First-principles data

Crystal	Space group	System	Theory	Remark	Result	expt.
intermetallic Fe₂MnPt	Fm3̄m	-	MS-PBEl	-	average DOS within approximately ±0.2 eV of the Fermi level 0.757 states/eV per atom; mean magnitude of the group velocity on the Fermi surface 3.238 10⁵ m/s; spin polarisation near the Fermi level -57.80 %; maximum atom-resolved spin moment 3.233 Bohr magnetons	-
CsEuTe2	P63/mmc	+2.4% uniaxial strain along [0001]	PBEsol	-	average DOS within approximately ±0.2 eV of the Fermi level 1.379 states/eV per atom; spin polarisation near the Fermi level 81.99 %; maximum atom-resolved spin moment 6.353 Bohr magnetons; E_strain 1.798 meV atom⁻¹; uniaxial normal stress (compression negative) 0.632 GPa	-
Mo4CrMn3	P4/mmm	+2% biaxial strain in the (001) plane	PBEsol	-	average DOS within approximately ±0.2 eV of the Fermi level 1.315 states/eV per atom; spin polarisation near the Fermi level 36.96 %; maximum atom-resolved spin moment 0.762 Bohr magnetons; E_strain 11.09 meV atom⁻¹; average in-plane stress (tensile positive) 6.047 GPa	-
Hg₂Sn₂SeTe₃	R3̄m	cell parameters taken from Pb₂Hg₂SeTe₃	HSE06	-	average DOS within approximately ±0.2 eV of the Fermi level 0.266 states/eV per atom	-
FeAg2CuO4	P2/m	+6.75% shear strain between [010] and [001]	r²SCAN-L	-	average DOS within approximately ±0.2 eV of the Fermi level 0.514 states/eV per atom; spin polarisation near the Fermi level -22.51 %; maximum atom-resolved spin moment 1.412 Bohr magnetons	-
intermetallic LiNbPt₂	P4/mmm	-	LDA	-	average DOS within approximately ±0.2 eV of the Fermi level 0.577 states/eV per atom; mean magnitude of the group velocity on the Fermi surface 5.817 10⁵ m/s	-
SiTe₂	I4/mcm	-	r²SCAN-L	doubtful	average DOS within approximately ±0.2 eV of the Fermi level 0.258 states/eV per atom	-
bismuth selenide (Bi₃Se₄)	R3̄m	-	MS-B86bl	-	average DOS within approximately ±0.2 eV of the Fermi level 0.384 states/eV per atom	-
intermetallic MnCo₃	P6₃/mmc	(0001) biaxial strain, ε = -2%	r²SCAN	-	average DOS within approximately ±0.2 eV of the Fermi level 0.824 states/eV per atom; spin polarisation near the Fermi level -65.06 %; maximum atom-resolved spin moment 3.383 Bohr magnetons	unstrained Co0.75Mn0.25 (alloy, Fm-3m): ordered moment = 0.6 μB (for Co, average moment)
TiAu4	I4/m	+2% biaxial strain in the (001) plane	HSEsol	doubtful: the average over energy may be far from the value at the Fermi level itself, and can even change the other way	average DOS within approximately ±0.2 eV of the Fermi level 0.257 states/eV per atom	-
Ta₂CN	I4₁/amd	-	r²SCAN	-	average DOS within approximately ±0.2 eV of the Fermi level 0.418 states/eV per atom; relative energy E_rel (reference: P3m1 structure) -389.1 meV atom⁻¹	-
B19 AuTi	-	uniaxially strained by +0.75% along [010]	PBEsol	-	average DOS within approximately ±0.2 eV of the Fermi level 0.976 states/eV per atom; mean magnitude of the group velocity on the Fermi surface 3.100 10⁵ m/s; spin polarisation near the Fermi level 8.54 %; maximum atom-resolved spin moment 0.432 Bohr magnetons; E_strain 0.244 meV atom⁻¹; uniaxial normal stress (compression negative) 0.653 GPa	AuTi (Pmma): ordered moment = 0.15 μB (for Ti, at 2 K, by neutron diffraction, on a polycrystal)
VCd3	Pm-3m	on the lattice of NbCd3	PBEsol	-	average DOS within approximately ±0.2 eV of the Fermi level 1.107 states/eV per atom; mean magnitude of the group velocity on the Fermi surface 2.407 10⁵ m/s; spin polarisation near the Fermi level 9.49 %; maximum atom-resolved spin moment 1.550 Bohr magnetons	-
1T-TiSe₂	-	under uniaxial strain of +1.5% in the [112̄0] direction, other dimensions fixed	MGGAC	-	average DOS within approximately ±0.2 eV of the Fermi level 0.121 states/eV per atom	-
barium germanide (BaGe₂)	P6/mmm	-	PBEsol	-	average DOS within approximately ±0.2 eV of the Fermi level 0.477 states/eV per atom; mean magnitude of the group velocity on the Fermi surface 5.425 10⁵ m/s; Voigt–Reuss–Hill shear modulus 14.26 GPa; polycrystalline Young's modulus (Hill) 38.55 GPa; relative energy E_rel (reference: I41/amd structure) 34.39 meV atom⁻¹; Poisson's ratio (Hill) 0.352	-
Sn2ZrS4Te2	P-3m1	-	HSEsol	-	average DOS within approximately ±0.2 eV of the Fermi level 0.188 states/eV per atom	-